Calculations on PdSn2 (Fm-3m) with MS-B86bl yield a formation energy from the elements of -0.5 eV atom⁻¹. As measured, PdSn2 (I41/acd) has a formation enthalpy of -150 kJ/mol (at 300 K, by direct drop calorimetry). Calculations on NaAgSe (No. 216) with r2SCAN yield a formation energy from the elements of -0.7 eV atom⁻¹. Calculations on Sc2AsTe (P63/mmc) with AM05 (remark: doubtful: it includes the strain energy of another functional's geometry) yield a formation energy from the elements of -1.4 eV atom⁻¹. With PBEsol, we obtain for famatinite Cu3SbS4 a formation energy from the elements of -0.3 eV atom⁻¹. When it is measured, the formation enthalpy is -248 kJ/mol, or -0.321 eV/atom (powder, 298 K, EMF). Calculations on Ba2Zn4AlGaSn2 (No. 38) with HSE06 yield a formation energy from the elements of -0.4 eV atom⁻¹. With mBEEF, we obtain for Sr2MgSb2 (Cmc21) a formation energy from the elements of -1.0 eV atom⁻¹. Calculations on Sc4Ag4Al3In (No. 44) with OFR2 (remark: doubtful: it includes the strain energy of another functional's geometry) yield a formation energy from the elements of -0.4 eV atom⁻¹. With r2SCAN, we obtain for Mg2ZnTe3 (P-3m1) a formation energy from the elements of -0.7 eV atom⁻¹. Calculations on Hf2Sn (I4/mcm) with LDA yield a formation energy from the elements of -0.4 eV atom⁻¹. Calculations on IrRhZnSi (No. 216) with r²SCAN-L yield a formation energy from the elements of -0.5 eV atom⁻¹. With MACE-MPA-0 (machine-learned potential), we obtain for Ca5Ga (No. 123) a formation energy from the elements of -0.2 eV atom⁻¹. Calculations on PtAu3 (P4/mmm) with PBEsol yield a formation energy from the elements of 0.0 eV atom⁻¹. Calculations on Sn2Mg2S3Se (No. 25) with PET-MAD-S 1.6 (machine-learned potential) yield a formation energy from the elements of -0.8 eV atom⁻¹. Calculations on CsTaOBr3Cl (No. 1) with PBEsol yield a formation energy from the elements of -1.8 eV atom⁻¹. Calculations on Cu4Zr2Se3S3 (No. 8) with PBEsol yield a formation energy from the elements of -0.8 eV atom⁻¹. With PBEsol, we obtain for InAl3P3As (No. 156) a formation energy from the elements of -0.4 eV atom⁻¹. With PBEsol, we obtain for Au2MgSiTe4 (No. 82) a formation energy from the elements of -0.2 eV atom⁻¹. With SOGGA, we obtain for SrGe2Br6 (No. 12) (remark: doubtful: it includes the strain energy of another functional's geometry) a formation energy from the elements of -1.2 eV atom⁻¹. With HSE06, we obtain for FeNi3Al4 (P4/mmm) a formation energy from the elements of -0.5 eV atom⁻¹. With PBEsol, we obtain for ScRh2CuB (No. 123) a formation energy from the elements of -0.6 eV atom⁻¹. With PBEsol, we obtain for TeSe3O8 (No. 5) a formation energy from the elements of -0.8 eV atom⁻¹. With r²SCAN+SOC, we obtain for YAu2Ga2 (No. 139) a formation energy from the elements of -0.7 eV atom⁻¹. With LDA, we obtain for BaMgAl2Si (Imm2) (remark: doubtful: it includes the strain energy of another functional's geometry) a formation energy from the elements of -0.3 eV atom⁻¹. With optB88-vdW, we obtain for Ti3GeN2 (No. 194) (remark: doubtful: it includes the strain energy of another functional's geometry) a formation energy from the elements of -1.5 eV atom⁻¹.